Computed values

1. ordered W1.5Mo1.5Ni (P4mm): LDA volume 14 Å³/atom
2. ordered Cd0.25Hg0.75Te (Amm2): PBEsol calculated band gap 0.0 eV
3. yttrium disilicate (P2_1/m), -2% isotropic strain within the (001) plane: PBEsol mean electron mass 0.48 m_e
4. NiAs-type vanadium monosulfide, under 2.5 GPa pressure: SevenNet-l3i5 (machine-learned potential) volume 13 Å³/atom; vs measured: VS (P63/mmc) at ambient pressure: volume = 14.21 Å³/atom (diffraction)
5. TiPbAs2O8 (C2/m), +4.5% isotropic strain within the (010) plane: LC-ωPBE calculated smallest direct gap 9.899 eV
6. Pt2HfSe3Te3 (P3m1): rVV10 calculated band gap 0.0 eV
7. MgGeAl2In2Se8 (Cm): MACE-MPA-0 (machine-learned potential) shear modulus (Hill average) 16.72 GPa, Young's modulus (Hill average) 45.46 GPa, Poisson's ratio (Hill average) 0.360, longitudinal speed of sound in a polycrystal 3.995 km/s, transverse speed of sound in a polycrystal 1.869 km/s, elastic Debye temperature 214.0 K
8. Mg4In3Cd (P4/mmm): PET-OMat-S (machine-learned potential) (remark: doubtful: it relaxed to a cell whose proportions differ from the given one's by over 8%) bulk modulus 40 GPa
9. HfZrMn4 (F-43m), spins tetrahedral: PBEsol net moment 0.0 μB/atom
10. AlFeMnV (F-43m): RPA@PBEsol (remark: doubtful: it includes the strain energy of another functional's geometry) energy of formation -0.3 eV/atom
11. zinc diphosphide (Pna2_1), under 5 GPa pressure: HSE06 lattice constant a 9.123 Å, lattice constant b 5.029 Å, lattice constant c 4.912 Å, density 3.753 g/cm³, mean distance to the nearest neighbour 2.199 Å, shortest distance from P to its first shell of neighbours 2.142 Å; vs measured: ZnP2 (β, monoclinic, P21/c) at ambient pressure: density = 3.55 g/cm³
12. SnSi2O6 (C222), +1.2% biaxial strain in the (001) plane: PBEsol mean electron mass 0.62 m_e
13. GaAl2Zn3Pt6 (Cmmm): HSE12 calculated band gap 0.0 eV
14. SnSr2Te3 (P-3m1): LDA volume 34 Å³/atom
15. C20H8S2 (P2_1/c), under 2 GPa pressure: rMS-RPBEl calculated smallest direct gap 2.011 eV
16. V4TaC5 (I4/m): AM05 calculated band gap 0.0 eV
17. Y4SnPTe2 (Imma), C2/m order with 62% unlike pairs: r2SCAN+SOC (remark: doubtful: it includes the strain energy of another functional's geometry) energy of formation -1.5 eV/atom
18. PdNiSrSi (R3m): PBEsol density of states within about 0.2 eV of the Fermi level 0.554 states/eV per atom, mean Fermi velocity 5.740 10⁵ m/s
19. BeCa3N2O (P4/mmm): HISS (remark: without LO-TO splitting) top optical phonon 1295 cm-1
20. Pt4Zr2HfGe2Si2 (Immm): HSEsol calculated band gap 0.0 eV
21. CuGdSTe (R-3m), uniaxial strain ε = -1% along [0001]: PBEsol volume 23 Å³/atom
22. GaFe2C (P6_3/mmc): PBEsol (remark: not the ground state) bulk modulus 204 GPa
23. Ca2BO3F (R-3c), at the lattice parameters of Cd2BO3F: B3LYP calculated smallest direct gap 5.559 eV
24. Pb2Hf2ZrO8 (C2/m), at 5 GPa: LDA calculated band gap 3.2 eV
25. Cu3Pt2Ni (Pmmm): PBEsol+DMFT largest lasting moment of a d shell in the paramagnet 0.358 μB, largest instantaneous moment of a d shell 1.044 μB, mass enhancement of the quasiparticles 1.497
26. Pt5Pd3Fe (Imm2), ferromagnetic: HSE06 calculated band gap 0.0 eV
27. InScMgSiO6 (R3), at the lattice parameters of MgAlInSiO6: HSE06 (remark: doubtful) hole mass (harmonic mean over directions) 1.700 m_e
28. NbPt2Se3Te3 (P3m1): v2-sregTM density of states within about 0.2 eV of the Fermi level 0.469 states/eV per atom
29. magnesium oxide: r2SCAN volume 9 Å³/atom; vs measured: volume = 9.34 Å³/atom (296 K, diffraction)
30. BiInAu2Pt (P3m1): HISS density of states within about 0.2 eV of the Fermi level 0.292 states/eV per atom
31. Ga5Fe2Ti (I4/mmm): PET-OMat-S (machine-learned potential) elastic constant C44 55.47 GPa, Poisson's ratio (Hill average) 0.314, longitudinal speed of sound in a polycrystal 4.745 km/s, transverse speed of sound in a polycrystal 2.471 km/s, elastic Debye temperature 338.4 K
32. Ti4Ta4TeSe3 (I4mm): rVV10 (remark: doubtful) bulk modulus 64 GPa